Experimentally, CdS (P63mc) has a bulk modulus of 62 GPa (wurtzite, 298 K).
Task: estimate the HSE06+D3 result for wurtzite CdS [P63mc].
Answer: compression modulus 66 GPa

Q: What does DFT-PBEsol give for witherite (BaCO3) [Pnma, orthorhombic]?
A: The calculated energy gap is 4.4 eV.

Q: What does OFR2 give for Heusler Ru2HfSn [Fm-3m]?
A: The E_f is -0.6 eV per atom.

In experiments on Ag8SnSe6 (Pmn21), the volume is 22.80 Å³/atom (diffraction).
Task: estimate the vdW-DF2 result for Ag8SnSe6 [Pmn21] (remark: it relaxed far from the starting structure).
Answer: average volume per atom 27 A^3/atom

When LaFe4Sb12 (Im-3) is measured, the longitudinal speed of sound is 4.6 km/s (skutterudite, 298 K, 99% dense), the transverse speed of sound is 2.71 km/s (skutterudite, 298 K, 99% dense) and the Debye temperature is 331 K (filled skutterudite, 298 K, diffraction, framework atoms (Fe, Sb) only, Debye model applied to room-temperature Uiso, atomic displacement parameters).
Task: estimate the rVV10 result for cubic LaFe4Sb12 [Im-3, cubic].
Answer: longitudinal sound speed 4.49 km s⁻¹, shear wave velocity 2.66 km s⁻¹ and Debye temp. 304 K

Task: estimate the r2SCANh result for LiBaF3 [Pm-3m].
Answer: average volume per atom 13 A^3/atom

Experimentally, BeTe (F-43m) has a refractive index of 2.65 (at 589 nm).
Task: estimate the revPBE+D3 result for cubic BeTe [F-43m, cubic] (remark: of the electrons alone, at long wavelengths).
Answer: optical index n 2.74 and double refraction 0.000

As measured, Sb2S3 (Pnma) has a bulk modulus of 26.9 GPa (pressure-volume equation of state).
Q: What does rev-vdW-DF2, Reuss's bound, as under hydrostatic pressure give for stibnite Sb2S3 [Pnma, orthorhombic]?
A: The compression modulus is 27 GPa.